DFT results

wurtzite SiGe (P63mc) by HSE06 → V/N 21.4 A^3/atom
indium (No. 63) by r2SCAN → V/N 26.6 A^3/atom [experiment: In (I4/mmm): volume = 26.02 Å³/atom (diffraction)]
Na1 Rb1 S2 Zn1 (No. 15) by PET-OMat-S (machine-learned potential) → V/N 26.2 A^3/atom
Hf1 Pb1 Zr1 (No. 129) by HSEsol → V/N 22.8 A^3/atom
Bi1 Cs1 K2 O4 (No. 121), under 5 GPa pressure by vdW-DF3-opt2 → V/N 19.5 A^3/atom
MoSSe (Pnma) by HSE06 → V/N 17.1 A^3/atom
Cr2 Ru1 (No. 227) by N12 → V/N 11.9 A^3/atom
Cu3 Hf1 Mn1 Zn1 (No. 160) by r2SCAN (remark: not the ground state) → V/N 14.0 A^3/atom